First-principles data

Compound & Symmetry & Case & Theory & Remark & Result & observed \\
\hline
PPt₃Sr & P4mm & - & DFT (PBEsol) & - & lattice constant a 4.079 Å; lattice constant c 5.386 Å; density 13.04 g/cm³; mean distance to the nearest neighbour 2.444 Å & - \\
RbSrCO3F & P-6m2 & -1% biaxial strain in the (10-10) plane & r2SCAN+D3(BJ)-ATM & - & energy relative to the unstrained cell 1.121 meV/atom; mean in-plane stress, positive in tension -1.118 GPa & - \\
Ta2Ti3Ge & R-3m & on the lattice of Ta2V3Ge & DFT (r2SCAN) & - & calculated band gap 0.00 eV & - \\
MgSc₂Se₄ & R3m & - & DFT (PBEsol) & without LO-TO splitting & highest zone-center phonon frequency 318 cm-1 & - \\
As₅In₆Sb & Cm & - & PET-MAD-S 1.6 (machine-learned potential) & - & bulk modulus 48 GPa & - \\
aluminum nitride (AlN) & R3m & pressure: 7.5 GPa & rev-vdW-DF2 & - & calculated smallest direct gap 4.509 eV & AlN (F-43m): smallest direct gap 5.93 eV (film, spectroscopic ellipsometry) \\
CGaSc₂ & P6₃/mmc & - & DFT (r2SCAN) & - & formation energy -0.67 eV/atom & - \\
CoZn₃ & I4/mmm & - & optB86b-vdW & - & calculated band gap 0.00 eV & - \\
Al₅Rh₂Ru₃ & P2/m & using the Ru₃Ni₂Al₅ cell parameters & DFT (PBEsol) & - & phonon-limited resistivity at 300 K 9.2 μΩ cm & - \\
zinc-blende beryllium sulfide & F-43m & -1% equibiaxial strain in (110) & hybrid DFT (HSE06) & - & calculated band gap 3.93 eV & unstrained BeS (F-43m): band gap 5.5 eV \\
BiCd₂O₆Sb & R-3 & - & SevenNet-0 (machine-learned potential) & - & elastic constant C44 49.48 GPa; Poisson's ratio (Hill average) 0.316; longitudinal speed of sound in a polycrystal 4.911 km/s; transverse speed of sound in a polycrystal 2.549 km/s; elastic Debye temperature 346.1 K & - \\
FeCuN & P4/nmm & at 12 GPa & PBEsol+DMFT & - & largest lasting moment of a d shell in the paramagnet 2.973 μB; largest instantaneous moment of a d shell 3.231 μB & - \\
As₂Ba₄BrCl & P2/m & - & DFT (PBEsol) & - & bulk modulus 28 GPa & - \\
CdLiP & P6₃mc & - & revTPSS & doubtful: it includes the strain energy of another functional's geometry & formation energy -0.37 eV/atom & - \\
Cu₈Ni & I4/mmm & - & DFT (PBEsol) & - & elastic constant C33 218.8 GPa; elastic constant C44 104.7 GPa; Poisson's ratio (Hill average) 0.333; longitudinal speed of sound in a polycrystal 5.308 km/s; transverse speed of sound in a polycrystal 2.655 km/s; elastic Debye temperature 396.5 K & - \\
Al₂As₄Ga₃Sb & Imm2 & - & GFN1-xTB (tight binding) & without LO-TO splitting & highest zone-center phonon frequency 360 cm-1 & - \\